Simulation summary

| Compound | Space group | Theory | Remark | Result | lab value |
|---|---|---|---|---|---|
| SrAgGeTaO6 | #129 | hybrid DFT (HSE06) | - | computed minimum direct band gap 4.81 eV; computed E_gap with SO coupling 4.74 eV; D_calc 7.83 g/cm³; ΔE vs. competing phases 76 meV/atom | - |
| Ag2WSe4 | #121 | r²SCANh | - | computed minimum direct band gap 2.03 eV; computed E_gap with SO coupling 1.64 eV; D_calc 5.99 g/cm³; ΔE vs. competing phases 47 meV/atom | - |
| B14As3P11 | #5 | r²SCAN+rVV10 | - | computed minimum direct band gap 1.49 eV | - |
| MgNiO3 | #161 | r²SCAN+U | - | computed minimum direct band gap 0.71 eV | - |
| TiSn2O4 | P42/mbc | hybrid DFT (HSE06) | - | computed minimum direct band gap 2.09 eV; computed E_gap with SO coupling 2.05 eV; D_calc 5.38 g/cm³; ΔE vs. competing phases 34 meV/atom | optical gap 1.5 eV (roughly, the onset of the photovoltage, at an unstated temperature, by surface photovoltage spectroscopy, on a powder), band gap 1.5 eV (powder, surface photovoltage spectroscopy) |
| Rb4P2S6 | #14 | hybrid DFT (HSE06) | - | computed minimum direct band gap 4.09 eV; computed E_gap with SO coupling 4.05 eV | - |
| Al2Ge3O9 | #10 | hybrid DFT (HSE06) | - | computed minimum direct band gap 4.49 eV; computed E_gap with SO coupling 4.49 eV; D_calc 5.19 g/cm³; ΔE vs. competing phases 16 meV/atom | - |
| LuYCl6 | #43 | hybrid DFT (HSE06) | - | computed minimum direct band gap 6.29 eV | - |
| BeNiO3 | #148 | hybrid DFT (HSE06) | - | computed minimum direct band gap 3.12 eV | - |
| Rb2ThO3 | #71 | hybrid DFT (HSE06) | - | computed minimum direct band gap 4.04 eV | - |
| BiNb3O10 | P-1 | hybrid DFT (HSE06) | - | computed minimum direct band gap 2.84 eV | - |
| NaNbMo2S6 | #147 | hybrid DFT (HSE06) | - | computed minimum direct band gap 1.03 eV; computed E_gap with SO coupling 1.02 eV | - |
| Cs2CaF4 | #139 | hybrid DFT (HSE06) | - | computed minimum direct band gap 8.35 eV | - |
| Cd3ZnO4 | #31 | hybrid DFT (HSE06) | - | computed minimum direct band gap 0.78 eV; computed E_gap with SO coupling 0.77 eV | Cd3ZnO4 (alloy, Fm-3m): optical gap 2.8 eV |
| GaAlN2 | Pmc21 | hybrid DFT (HSE06) | - | computed minimum direct band gap 4.38 eV; computed E_gap with SO coupling 4.38 eV; D_calc 4.76 g/cm³; ΔE vs. competing phases 3 meV/atom | - |
| HoInTe2 | #166 | hybrid DFT (HSE06) | 4f levels left out | computed minimum direct band gap 1.31 eV | - |
| KIrO2 | #166 | hybrid DFT (HSE06) | - | computed minimum direct band gap 3.75 eV | - |
| Bi4O7 | Cmcm | r²SCANh | - | computed minimum direct band gap 1.81 eV; computed E_gap with SO coupling 1.55 eV; D_calc 9.64 g/cm³; ΔE vs. competing phases 52 meV/atom | Bi4O7 (P-1): band gap 1.89 eV (optical gap quoted from earlier work) |
| ScB3C3 | #189 | r²SCANh | - | computed minimum direct band gap 1.30 eV; D_calc 2.63 g/cm³; ΔE vs. competing phases 44 meV/atom | - |
| KSnP | #186 | hybrid DFT (HSE06) | - | computed minimum direct band gap 1.43 eV; computed E_gap with SO coupling 1.41 eV | - |
| K2VTe3O12 | #166 | hybrid DFT (HSE06) | - | computed minimum direct band gap 2.60 eV | - |
| Tl2ZnCl4 | #62 | hybrid DFT (HSE06) | - | computed minimum direct band gap 5.05 eV; computed E_gap with SO coupling 4.70 eV | - |
| Mg2HfTe4 | Cmmm | hybrid DFT (HSE06) | - | computed minimum direct band gap 0.93 eV; computed E_gap with SO coupling 0.34 eV | - |
| HoTe2 | #58 | hybrid DFT (HSE06) | 4f levels left out | computed minimum direct band gap 1.59 eV; computed E_gap with SO coupling 0.62 eV | - |